Computed values

When ZnZrNb2O8 [C2/c, No. 15] is calculated with DFT-HSE06, the cell volume per atom is 12 Å3/atom.
When NaZn4Sb3 [P63/mmc] is calculated with DFT-PBEsol, the cell volume per atom is 24 Å3/atom. Experiment gives it a volume of 24.94 Å³/atom (295 K, diffraction).
When Sc4OsPt3 [P4/mmm] is calculated with DFT-r2SCAN, the cell volume per atom is 17 Å3/atom.
When Y3NiGe3 [C2/m] is calculated with DFT-r2SCAN, the cell volume per atom is 21 Å3/atom.
We ran r²SCAN+rVV10 on chalcopyrite AgGaSe2 and found that its cell volume per atom is 25 Å3/atom. Experimentally, it has a volume of 24.42 Å³/atom (diffraction).
We ran r²SCAN+rVV10 on Sr2Au3Bi [Fmmm, No. 69] and found that its cell volume per atom is 27 Å3/atom.
We ran r²SCAN0 on B20 RuGe and found that its cell volume per atom is 14 Å3/atom.
We ran DFT-r2SCAN on CeFe4Al8 [I4/mmm, No. 139] and found that its cell volume per atom is 15 Å3/atom.